Simulation summary

DFT (PBEsol) run on PbSnMgTe3 (Imm2) finished: cell volume per atom = 30.1 Å^3/atom
r2SCAN meta-GGA run on Fe2Te3 (R-3) (remark: doubtful) finished: cell volume per atom = 22.6 Å^3/atom
PET-OMat-S (machine-learned potential) run on Cr4AgHgSe8 (F-43m) finished: cell volume per atom = 22.5 Å^3/atom
DFT (PBEsol) run on ZnCN2 (P63/mmc) finished: cell volume per atom = 10.5 Å^3/atom [experiment: ZnCN2 (I-42d): volume 13.16 Å³/atom (293 K, diffraction)]
r2SCAN+D3(BJ) run on Cu2MoCl6 (R-3), -0.75% (0001) biaxial strain finished: cell volume per atom = 21.2 Å^3/atom
rVV10 run on Zr3Rh2Ga4 (P-6) finished: cell volume per atom = 17.8 Å^3/atom
PET-OMAD-S (machine-learned potential) run on A15 V3Co, ε_[001] = -3%, uniaxial finished: cell volume per atom = 11.9 Å^3/atom
r2SCAN meta-GGA run on WC (P4/nmm) finished: cell volume per atom = 10.5 Å^3/atom [experiment: WC (P-6m2): volume 10.38 Å³/atom (300 K, diffraction)]
BEEF-vdW run on ZrW2 (P6_3/mmc) finished: cell volume per atom = 18.8 Å^3/atom [experiment: ZrW2 (Fd-3m): volume 18.51 Å³/atom (diffraction)]
r2SCAN meta-GGA run on In4AlP2Sb3 (C2) finished: cell volume per atom = 29.7 Å^3/atom
optPBE-vdW run on TiIrCuIn (F-43m) finished: cell volume per atom = 16.0 Å^3/atom
EAM (force field) run on PdCoPt2 (P4/mmm) finished: cell volume per atom = 13.9 Å^3/atom
SCAN run on GaAlBP3 (Cm) finished: cell volume per atom = 17.2 Å^3/atom
r2SCAN meta-GGA run on Nb4O5 (P42/nmc), -0.8% biaxial strain in the (110) plane finished: cell volume per atom = 11.7 Å^3/atom [experiment: unstrained Nb4O5 (P42/nmc): volume 11.83 Å³/atom (diffraction)]
rev-vdW-DF2 run on TaPtS4 (P2/m) finished: cell volume per atom = 19.7 Å^3/atom
DFT (PBEsol) run on A15 Nb3Al (Pm-3n) finished: cell volume per atom = 17.0 Å^3/atom